Calculated properties

Q: What does DFT-r2SCAN give for Pr₃SnN [Pm3̄m, No. 221]?
A: The cell volume per atom is 25.8 Å3/atom.

Q: What does DFT-r2SCAN give for PrScGe [I4/mmm, No. 139]?
A: The volumetric mass density is 5.66 g cm⁻³, the formation energy with respect to competing phases is -45 meV atom⁻¹ and the density of states at the Fermi level is 0.49 per eV per atom.

Q: What does r²SCAN+rVV10 give for NASICON NaZr₂(PO₄)₃?
A: The cell volume per atom is 14.1 Å3/atom.
Experiment gives it a volume of 14.15 Å³/atom (diffraction).

Q: What does r²SCAN+rVV10 give for CsLaTe₂ [R3̄m, No. 166]?
A: The net magnetization is 0.00 μB per atom.